crystal & space group & case & method & remark & result & measured \\
\hline
trigonal CdMg₅S₅Se & P3m1 & - & PET-OMAD-S (machine-learned potential) & - & mean atomic volume 23 Å3/atom & - \\
Ag4CuAl3 & P2/m & - & SevenNet-0 (machine-learned potential) & - & K0 95 GPa & - \\
tetragonal CNi₂ & P4₂/mnm & fixed Ni₂N cell & GGA-PBEsol & - & average DOS within approximately ±0.2 eV of the Fermi level 0.330 states/eV per atom & - \\
cubic Cr₂FeGa & F4̄3m & - & BLYP & doubtful & net magnetic moment μ 0.2 μB/atom & - \\
IrO2 & Pa-3 & +3% biaxial strain in the (001) plane, other dimensions held & PET-OMat-S (machine-learned potential) & - & elastic strain energy 33.59 meV per atom; average in-plane normal stress (+ tensile, − compressive) 16.97 GPa & - \\
orthorhombic In₂O₁₂W₃ & - & - & GGA-PBEsol & - & minimum optical phonon frequency ω_min at the Γ point (imaginary modes negative) 12.81 cm^-1 & - \\
D1a Ni₄W & - & - & LDA & - & E_form -0.2 eV/atom & - \\
monoclinic wolframite-type CuO₄W & - & - & HSE12 & not the ground state & mean atomic volume 11 Å3/atom & CuO4W (P-1): volume = 11.10 Å³/atom (diffraction) \\
trigonal In₂P₄Pb₃Zn₂ & P3̄m1 & - & GGA-PBEsol & - & mean atomic volume 22 Å3/atom & - \\
In3Te2S2 & C2/m & - & MACE-MPA-0 (machine-learned potential) & - & K0 39 GPa & - \\
trigonal ordered Hg₀.₂₅Cd₀.₇₅S₀.₈₇₅Se₀.₁₂₅ & P3m1 & - & r²SCAN & - & median ħω of optical transitions 5.319 eV & - \\
rhombohedral CoF₆Rh & R3̄ & - & HSE & - & net magnetic moment μ 0.5 μB/atom & - \\
orthorhombic Cs₂Te₃ & Cmc2₁ & uniaxial [100] strain of +1% & MACE-MPA-0 (machine-learned potential) & - & elastic strain energy 0.168 meV per atom; stress along the uniaxial loading direction (positive for tension) 0.112 GPa & - \\
CaMn2NbO6 & P1 & - & r2SCAN+rVV10 & - & net magnetic moment μ 0.1 μB/atom & - \\
rocksaline MgMoN₂ & - & -1.5% biaxial strain parallel to (0001) & CHGNet 0.3.0+D3(BJ) (machine-learned potential) & - & mean atomic volume 9 Å3/atom & unstrained MgMoN2 (P63/mmc): volume = 9.68 Å³/atom (298 K, diffraction) \\
hexagonal Ge₂Mo & P6₂22 & -1.5% biaxial strain parallel to (0001) & r²SCAN & doubtful: the gap is so narrow that the bands may be crossed or inverted & calculated bandgap 0.1 eV & unstrained Ge2Mo (phase not stated): band gap = 0 eV (metallic, no gap) \\